Simulation summary

compound & space group & case & theory & volume [Å³/atom] & measured \\
\hline
InGa$_2$PAs$_2$ & P3m1 & (0001)-plane biaxial strain: -1.5% & PET-OMAD-S (machine-learned potential) & 23.1 & - \\
ZrPtGe & Pnma & -1% biaxial strain in the (001) plane & DFT-PBEsol & 16.6 & unstrained ZrPtGe (Pnma): volume 16.91 Å³/atom (295 K, diffraction) \\
δ-MoN & P63mc & at 10 GPa & DFT-r2SCAN & 9.8 & MoN (P63mc) at ambient pressure: volume 10.01 Å³/atom (diffraction) \\
ordered K$_{0.75}$Na$_{0.25}$NbO$_3$ & Im$\bar{3}$m & - & r2SCAN+rVV10 & 12.6 & - \\
Ga$_4$Fe$_9$GdB & I4/mcm & - & PBE+U & 13.6 & - \\
RhRu & P$\bar{3}$m1 & +1% uniaxial deformation along [11$\bar{2}$0] & DFT-r2SCAN & 13.7 & - \\
V$_9$Se$_8$ & P1 & - & DFT-HSE06 & 16.9 & - \\
NiFeCaSi$_2$ & I$\bar{4}$m2 & (001)-plane biaxial strain: -1% & DFT-PBEsol & 14.5 & - \\